According to vdW-DF-cx, Ti2CoPtSi2 in R3m (on the lattice of Ti2CoNiSi2) has a DOS near EF (about ±0.2 eV) of 0.567 states/eV per atom. According to HSE06+D3, monoclinic benzene (C6H6) in P21/c, #14 has an electron band mass of 1.44 m_e. At the DFT-PBEsol level, Fe2Co3MnNi2 in Cmmm, #65 (remark: not the ground state) shows a Hill-averaged shear modulus GH of 115.8 GPa, a Young's modulus (Voigt–Reuss–Hill average) of 292.5 GPa, a Poisson's ratio (Hill) of 0.263, an aggregate compressional wave velocity VP of 6.276 km s⁻¹, a transverse wave speed cT in a polycrystalline solid of 3.562 km s⁻¹ and a θD from elastic constants of 538.8 K. At the vdW-DF2 level, Ge5Si4C3 in Pm, #6 ([001]–[010] shear strain: +3.6%) shows a DOS near EF (about ±0.4 eV) of 0.066 states/eV per atom. According to DFT-PBEsol, PbBiPO6 in P312, #149 has a θD from elastic constants of 332.2 K. At the DFT (LDA) level, YFeB in P4/nmm, #129 (+3% equibiaxial strain in (001), other strain components zero) shows a DOS near EF (about ±0.2 eV) of 1.023 states/eV per atom, a maximum site-projected spin moment of 0.000 Bohr magnetons, a total energy per atom referenced to zero strain of 13.90 meV atom⁻¹ and a mean in-plane stress (negative in compression) of 5.305 GPa. At the EV93 level, Cd3ZnSTe3 in R3m shows a strong-absorption onset (α = 10 μm⁻¹) of 2.596 eV, a 589 nm reflectivity of 24.65 %, a refractive index at a wavelength of 589 nm of 2.956, a 589 nm extinction coefficient of 0.207, a refractive index at a wavelength of 193 nm of 1.744 and a 193 nm extinction coefficient of 2.172. According to PET-MAD-S 1.6+D3(BJ) (machine-learned potential), Na2PdI6 in R-3, #148 has a Hill-averaged shear modulus GH of 7.86 GPa, a Young's modulus (Voigt–Reuss–Hill average) of 20.48 GPa, a C11 of 31.08 GPa, a C12 of 13.27 GPa, a C13 of 11.82 GPa and a C33 of 22.60 GPa. According to DFT (LDA), Pb3SrTa2O9 in P-3m1, #164 has a computed direct band gap of 2.454 eV. According to rSCAN, cubic SrNbO3 has a mean atomic volume of 13.1 Å³ per atom. Experimentally, SrNbO3 (Pnma) has a volume of 13.07 Å³/atom (diffraction). According to rVV10, C4H3BrN2 in P21/c, #14 has a mean atomic volume of 12.1 Å³ per atom. As measured, C4H3BrN2 (P21/c) has a volume of 12.61 Å³/atom (193 K, diffraction). According to rVV10, Zn2HgP6F6 in C2/m has a Hill-averaged shear modulus GH of 23.90 GPa, a Young's modulus (Voigt–Reuss–Hill average) of 61.39 GPa and a Poisson's ratio (Hill) of 0.284. According to DFT (r2SCAN), TiWPd2Si2 in P21/m, #11 has an average of the 4 shortest interatomic distances from the Pd site of 2.424 Å. According to DFT (r2SCAN), W4IrRh3 in Fmm2 has a DOS near EF (about ±0.2 eV) of 0.684 states/eV per atom. At the sX-LDA level, H2Zn2O3 in P-3m1, #164 shows a computed band gap of 3.92 eV. At the MACE-MPA-0 (machine-learned potential) level, MoPd6Au2 in C2/m shows a Hill-averaged shear modulus GH of 61.04 GPa, a Young's modulus (Voigt–Reuss–Hill average) of 163.6 GPa, a Poisson's ratio (Hill) of 0.340, an aggregate compressional wave velocity VP of 4.381 km s⁻¹, a transverse wave speed cT in a polycrystalline solid of 2.158 km s⁻¹ and a θD from elastic constants of 287.0 K.